Computed values

We ran r2SCAN+D3 on CaFeSi2O6 in C2/c and found that its stiffness matrix element C33 is 265 GPa, its stiffness matrix element C44 is 65.5 GPa and its stiffness matrix element C66 is 46.5 GPa.

When titanite-type CaSi2O5 in C2/c is calculated with DFT (PBE), the V/N is 10.4 Å3/atom. Measurements on CaSi2O5 (C2/c) find a volume of 10.00 Å³/atom (diffraction).